Sc$_{3}$SbTe$_{2}$ (Immm) / r2SCAN meta-GGA (remark: 100% if the elements aren't told apart) / dominant facet family's share of the equilibrium crystal shape (ECS) area: 67 %
ZrTiCu (I4mm) / r2SCAN meta-GGA / elongation of the Wulff polyhedron: 1 / flatness of the equilibrium crystal shape: 1.109 / dominant facet family's share of the equilibrium crystal shape (ECS) area: 39 % / area-weighted mean surface energy from the Wulff construction: 1.96 J/m^2 / E$_{form}$ (5 nm NP): 0.158 eV/atom / sphericity of the Wulff shape: 0.96
Ta3Nb2Ru (Imma), (011) surface / r2SCAN meta-GGA / surface energy σ: 2.83 J/m^2
Cs$_{8}$Mg$_{3}$Hg(SeO$_{4}$)$_{8}$·24H$_{2}$O (P$\bar{1}$) / r2SCAN meta-GGA / density: 3.11 g/cm³ / signed distance to the hull of all other phases (positive above): 0 meV per atom / cohesion energy: 3.67 eV/atom
MnWO4 (P2/c) / r2SCAN+U (on a learned potential's structures, which DFT didn't relax again where its forces were small, with any size correction from that potential's own relaxations) / activation barrier for interstitial hydrogen migration in three dimensions: 0.904 eV
calcite-type ScBO3 (R-3c) / r2SCAN meta-GGA / magnetization M: 0.00 μB/atom
Nd2Mo3O12 (C2/c) / HSE06 hybrid DFT (remark: 4f levels left out) / calculated lowest direct bandgap: 4.97 eV / calculated fundamental gap including spin–orbit effects: 4.97 eV
Sr3Cu4Ag4 (Immm) / r2SCAN meta-GGA / average volume per atom: 22.5 Å^3/atom
K$_{6}$PdGe$_{2}$ (R$\bar{3}$m), (0001) face / r2SCAN meta-GGA / surface energy σ: 0.19 J/m^2
Zr$_{2}$MoPd (Fm$\bar{3}$m) / r2SCAN+rVV10 / magnetization M: 0.00 μB/atom
LiSrGaN2 (C2/m) / DD-r2SCANH with spin-orbit coupling / calculated bandgap: 3.70 eV
CuNb2Te4 (Pm), (001) surface / r2SCAN+rVV10 / surface energy σ: 0.47 J/m^2
K$_{2}$LiAlP$_{2}$ (Ibam) / r2SCAN+rVV10 / hydrogenic donor ionization energy E$_{D}$: 106.6 meV / effective Bohr radius of a hydrogenic donor: 7.4 Å / effective static dielectric constant seen by a point charge: 9.4
La2Ti2SiO9 (P21/c) / r2SCAN meta-GGA / formation energy: -3.50 eV/atom
Ir$_{4}$Ge$_{5}$ (P$\bar{4}$c2), (112) face / RPBE / E$_{ad}$ of H using RPBE: -0.41 eV / ΔE$_{ads}$(OH) at the RPBE level: -0.10 eV / RPBE-calculated ΔE$_{ads}$(H) − ΔE$_{ads}$(OH): -0.30 eV
Th$_{2}$Ni$_{7}$ (R$\bar{3}$m), interstitial H atom (H$_{\mathrm{i}}$) / r2SCAN meta-GGA / binding energy E$_{b}$ of one inserted H atom: 0.08 eV / change in cell volume induced by one extra hydrogen atom: 3.6 Å3 / net cell magnetic moment change ΔM for one added H atom: -0.46 Bohr magnetons
Cu2MgSiTe2S2 (C2) / DD-r2SCANH with spin-orbit coupling / DD-r²SCANH E$_{g}$(min. direct) − E$_{g}$(fundamental): 0.00 eV
Ta$_{2}$VO$_{6}$ (P4$_{2}$/mnm), (100) face / r2SCAN+U / surface energy σ: 1.38 J/m^2
Cr$_{3}$AlC$_{2}$ MAX phase, no spin / r2SCAN meta-GGA / formation energy: 0.05 eV/atom
TlMgF3 (P63/mmc), (10-12) surface / r2SCAN meta-GGA / surface energy σ: 0.58 J/m^2
Ta$_{2}$CH$_{2}$ (P$\bar{3}$m1) / r2SCAN meta-GGA / area fraction of {0001} facets in the Wulff shape: 34.9 %
Cs$_{2}$Sn$_{2}$Se$_{5}$ (C2/c) / DD-r2SCANH with spin-orbit coupling / DD-r²SCANH E$_{g}$(min. direct) − E$_{g}$(fundamental): 0.10 eV
ZrTi$_{2}$O (Cc) / r2SCAN meta-GGA / average volume per atom: 15.1 Å^3/atom [experiment: ZrTi2O (Cmmm): volume = 15.04 Å³/atom (diffraction)]
SrCa$_{2}$CdO$_{4}$ (Cmmm) / r2SCAN+rVV10 / average volume per atom: 14.2 Å^3/atom
Y$_{8}$Ta$_{8}$Pt$_{48}$O (I4mm), no spin / r2SCAN meta-GGA / formation energy: -0.86 eV/atom
Na$_{2}$SnF$_{6}$ (sodium hexafluorostannate) (P4$_{2}$/mnm) / HSE06 hybrid DFT / calculated lowest direct bandgap: 7.67 eV / calculated fundamental gap including spin–orbit effects: 7.67 eV / density: 3.50 g/cm³ / signed distance to the hull of all other phases (positive above): -66 meV per atom [experiment: Na2SnF6 (tetragonal): density = 3.64 g/cm³]
MgPd$_{14}$Pt (P4/mmm) / r2SCAN meta-GGA / site magnetic moment (max.): 0.41 Bohr magnetons / saturation magnetization: 0.23 T / absolute spin polarisation at the Fermi level: 49 % / magnetic energy difference ΔE = E$_{other}$ − E$_{FM}$ (lowest-energy other order): 5 meV per magnetic atom
Ba$_{4}$SbCl$_{5}$ (Immm), (001) face / r2SCAN meta-GGA / surface energy σ: 0.23 J/m^2
SrMg$_{9}$Pt$_{2}$ (I4$_{1}$/amd) / r2SCAN meta-GGA / density: 4.41 g/cm³ / signed distance to the hull of all other phases (positive above): 39 meV per atom / cohesion energy: 2.78 eV/atom / electronic density of states at the Fermi level N(E$_{F}$): 0.60 per eV per atom
ZnHfN$_{2}$ (P3m1), interstitial Cu atom (Cu$_{\mathrm{i}}$) / r2SCAN meta-GGA (remark: may include the filling of a band) / binding energy E$_{b}$ of one inserted Cu atom: -2.97 eV
Mn$_{3}$GaN (manganese gallium nitride) (Pm$\bar{3}$m), (100) face / RPBE / E$_{ad}$ of N using RPBE: -0.34 eV
wurtzite GaN (P63mc) / r2SCAN+rVV10 / density: 6.13 g/cm³ / signed distance to the hull of all other phases (positive above): -670 meV per atom / cohesion energy: 4.60 eV/atom [experiment: density = 6.15 g/cm³ (298 K), cohesive energy = 4.53 eV per atom (wurtzite)]